Computed values

Compound  Space group  System  experiment  Method  Remark  Result
GaSnO2  R-3m  -  -  r2SCAN meta-GGA  -  average volume per atom 13.3 Å3/atom
orthorhombic YRhSe3  Pnma, no. 62  NM calculation  -  r2SCAN+rVV10  -  average volume per atom 20.6 Å3/atom
monoclinic K3SnOF5  P2_1, no. 4  -  -  r2SCAN meta-GGA  -  ρ_calc 3.31 g cm⁻³; ΔE vs. competing phases 64 meV/atom; atomisation energy per atom 4.05 eV/atom
tetragonal Ag2CuPS4  I-4, no. 82  -  -  r2SCAN meta-GGA  -  incompressibility 67 GPa
tetragonal Mn3Co (112)  P4/mmm, no. 123  -  -  r2SCAN meta-GGA  -  work function Φ 4.07 eV
2H-NbSe2  -  -  -  r2SCAN meta-GGA  -  shear modulus of elasticity 19 GPa; tensile modulus 48 GPa
hexagonal Co2PdPt  P-6m2, no. 187  -  -  r2SCAN meta-GGA  -  shear modulus of elasticity 81 GPa; tensile modulus 216 GPa
tetragonal LiPt2Al  P4/mmm, no. 123  -  -  r2SCAN meta-GGA  -  average volume per atom 13.4 Å3/atom
LaVF7  P21  -  -  r2SCAN+U+rVV10  -  formation energy from the elements -3.66 eV/atom
orthorhombic Ta13Ge2  Pnnm, no. 58  NM calculation  -  r2SCAN meta-GGA  -  ρ_calc 15.61 g cm⁻³; atomisation energy per atom 7.55 eV/atom; density of states at the Fermi energy 0.712 per eV per atom
rhombohedral Sn2Se3  R-3m, no. 166  -  -  r2SCAN+rVV10  -  calculated energy band gap 0.00 eV
trigonal In2MoO3  P3, no. 143  -  -  r2SCAN meta-GGA  -  formation energy from the elements -1.53 eV/atom
tetragonal BaGeAs2  I-42d, no. 122  -  -  r2SCAN meta-GGA  -  ρ_calc 5.24 g cm⁻³; ΔE vs. competing phases 42 meV/atom; atomisation energy per atom 3.63 eV/atom
Sm2Au10Al13  I-4m2  -  -  r2SCAN meta-GGA  -  formation energy from the elements -0.57 eV/atom
orthorhombic MgZrFe2Co2  Imm2, no. 44  -  -  r2SCAN meta-GGA  -  incompressibility 132 GPa
monoclinic Mn3TiN3  P2/m, no. 10  -  -  r2SCAN meta-GGA  -  average volume per atom 10.5 Å3/atom
orthorhombic In2Ta2O5  Cmcm, no. 63  -  -  r2SCAN meta-GGA  -  magnetization M 0.00 Bohr magnetons per atom
monoclinic SrGdMnGaO6  P2_1, no. 4  -  -  r2SCAN+U  the magnetic order is undecided  magnetization M 0.00 Bohr magnetons per atom
YScAl2O6  I41/a  -  -  r2SCAN meta-GGA  -  ρ_calc 4.29 g cm⁻³; ΔE vs. competing phases 26 meV/atom; atomisation energy per atom 6.84 eV/atom
Y2PtO5  Immm  -  -  r2SCAN meta-GGA  -  maximum atomic magnetic moment μ_max 0.59 μ_B; Js 0.00 T; absolute value of the spin polarization at EF 0.00 %; energy gain of the FM state over the most stable alternative spin configuration -22 meV per magnetic atom
tetragonal FeCoPt2  P4/mmm, no. 123  -  -  r2SCAN with spin-orbit coupling in second variation  -  r2SCAN orbital moment on the atom with the largest magnetic moment 0.058 μ_B
monoclinic Mn2CrSbS6  C2/m, no. 12  -  -  r2SCAN+rVV10  the magnetic order is undecided  maximum atomic magnetic moment μ_max 4.18 μ_B; Js 0.29 T; absolute value of the spin polarization at EF 100 %; energy gain of the FM state over the most stable alternative spin configuration 0.0 meV per magnetic atom
orthorhombic SrAuSnF7  Ima2, no. 46  -  -  r2SCAN+rVV10  -  formation energy from the elements -2.81 eV/atom
monoclinic Tl2HgCd3Te5  Cm, no. 8  -  -  r2SCAN+rVV10, at 300 K with vibrations  -  V(300 K) from r2SCAN with phonon contributions 34.40 Å3/atom
orthorhombic Cu2SiSeS2  Imm2, no. 44  -  -  a photovoltaic cell's simulation (drift-diffusion, with HSE06's gap and AMSET on r2SCAN's bands)  -  optical-to-electrical conversion efficiency under 520 nm laser irradiation 26.1 %; J–V curve fill factor at a laser wavelength of 520 nm 80 %; short-circuit current density Jsc normalized to laser irradiance at 520 nm 409 mA/W; PV cell open circuit voltage under laser light (λ = 520 nm) 0.80 V
tetragonal Bi4Te5  P4/mmm, no. 123  -  -  r2SCAN+rVV10  -  magnetization M 0.00 Bohr magnetons per atom
γ-CuI  F-43m  -  formation enthalpy = -67.8 kJ/mol (298.15 K), cohesive energy = 2.65 eV per atom  the RPA on formation and cohesion (on r2SCAN's orbitals)  -  RPA formation energy -0.33 eV/atom; atomisation energy per atom within the random phase approximation (RPA) 2.54 eV/atom
Li4O  R-3m  -  -  r2SCAN meta-GGA  -  magnetization M 0.00 Bohr magnetons per atom
rhombohedral Ca3Ru  R-3m, no. 166  -  -  r2SCAN meta-GGA  -  formation energy from the elements 0.06 eV/atom
FeNbTe2  Pmna  -  volume = 22.38 Å³/atom (diffraction)  r2SCAN meta-GGA  -  average volume per atom 24.7 Å3/atom
ReN2  C2/m  -  -  HSE06 hybrid DFT  -  calculated energy band gap 0.00 eV
monoclinic Li2AgSiO4  C2/c, no. 15  -  -  r2SCAN meta-GGA  -  average volume per atom 11.1 Å3/atom